Simulation summary

Os2TaTm (space group P4/mmm, no. 123) / r²SCAN, for the best-conducting or the mean polarisation (remark: above a zero of ε1 at 0.75 eV that is too damped to count) / energy of the lowest plasmon for the best-conducting or the mean polarisation 15.59 eV
MgSrBaTeO6 (space group P4/nmm, no. 129), wavelength: 213, thickness: 1200, diameter: 40, bias: 3, gap: HSE06, bands: semilocal / a photodiode's simulation (drift-diffusion, with HSE06's gap and AMSET on r²SCAN's bands) / photodiode bandwidth 7.98 GHz / quantum efficiency at 213 nm 100 % / bandwidth-efficiency product 7.98 GHz / saturation current density 1484.7 A/cm²
NbTa2C3 (space group Immm, no. 71) / the Boltzmann equation for a metal (r²SCAN, scaled by Ziman's formula, with PBEsol's spin-orbit correction) / phonon-limited resistivity at 77 K by Ziman's formula in r2SCAN, with any correction for spin-orbit coupling 3.38 μΩ cm
GaCo4Fe (space group P3m1, no. 156) / r²SCAN, harmonic / lowest optical phonon at Γ (negative if imaginary) by r2SCAN 166 cm⁻¹ / highest phonon at Γ without the LO shift by r2SCAN 283 cm⁻¹ / lowest phonon among the waves that double the cell (negative if imaginary) by r2SCAN 94 cm⁻¹ / most imaginary phonon (negative, or 0 if there is none) by r2SCAN 0 cm⁻¹ / top of the phonon spectrum by r2SCAN 301 cm⁻¹ / mean phonon frequency by r2SCAN 206 cm⁻¹
Ga3Y (space group P63/mmc, no. 194) / r2SCAN / density 6.44 g/cm³ / energy above competing phases 9 meV/atom / cohesive energy 3.74 eV/atom / states at Fermi level 0.25 per eV per atom
Ga3Co4V (space group I4/mmm, no. 139) / r2SCAN / formation energy -0.25 eV per atom
InPdEr (space group P-62m, no. 189), (20-21) face / r2SCAN / surface energy 1.23 J/m²
Cd2PdLa (space group Cmcm, no. 63), (112) face / r²SCAN+rVV10 / surface energy 1.17 J/m²
Bi3In5 (space group I4/mcm, no. 140), (211) face / r²SCAN+rVV10 / work function 4.15 eV
FeSi-type RuGe / r²SCANh / computed least direct gap 0.68 eV / density 10.21 g/cm³ / energy above competing phases -20 meV/atom [experiment: band gap = 0.15 eV (B20 cubic, ceramic, electrical resistivity)]
SnCdCu2Te3Se (space group Cm, no. 8) / r²SCAN+rVV10 / formation energy -0.28 eV per atom
V5MgO10 (space group P1, no. 1) / Boltzmann equation in r²SCAN+U (remark: without scattering by spins) / ratio of the lattice thermal conductivity in r2SCAN+U at 300 K in the best direction to that in the worst 1.69 / lattice thermal conductivity in r2SCAN+U at 300 K in the worst direction 2.44 W/(m K) / mean lattice thermal conductivity at 300 K by the Boltzmann equation in r2SCAN+U 3.49 W/(m K)
TbFe2Al (space group P-3m1) / r2SCAN / density 7.33 g/cm³ / energy above competing phases 65 meV/atom / states at Fermi level 0.60 per eV per atom
PdRh3La6 (space group R3, no. 146) / r2SCAN / formation energy -0.68 eV per atom
NiZnO2 (space group R-3m, no. 166) / r²SCAN+U / free path beyond which half of the heat is carried at 300 K by the Boltzmann equation in r2SCAN+U 33.6 nm / share of the heat-carrying phonons' scattering that is by four-phonon collisions at 300 K by the Boltzmann equation in r2SCAN+U 10.8 %
V6Cd2Mg3Cu3PbO24 (space group P1, no. 1) / r²SCAN+U / volume 12.9 Å³ per atom
perovskite yttrium orthoscandate / r2SCAN / electronic permittivity by r2SCAN 4.35
IrNiSbO6 (space group P42nm, no. 102), (110) face / r²SCAN+U / surface energy 1.35 J/m²
BeRh (space group Pm-3m, no. 221) / r2SCAN / density 8.79 g/cm³ / energy above competing phases -59 meV/atom / cohesive energy 5.24 eV/atom / states at Fermi level 0.62 per eV per atom [experiment: density = 9.036 g/cm³ (X-ray density)]
Pd4SrSi2 (space group P42/mnm, no. 136) / r2SCAN / formation energy -0.71 eV per atom
BaPtAs2 (space group Cmcm) / PBEsol / resistivity at 300 K of a square wire 8 nm wide 32.7 μΩ cm
AgNi2La2 (space group Cmmm, no. 65) / r²SCAN with the coupling to phonons / Sommerfeld coefficient γ in r2SCAN, with any correction for spin-orbit coupling 14.67 mJ/(mol K²)
gallium monosulfide (space group R3m, no. 160), (11-20) face / r²SCAN+rVV10 / surface energy 0.97 J/m²
caesium hexafluorohafnate (space group P-3m1, no. 164) / r²SCAN0 (remark: without LO-TO splitting) / highest zone-center phonon frequency 595 cm⁻¹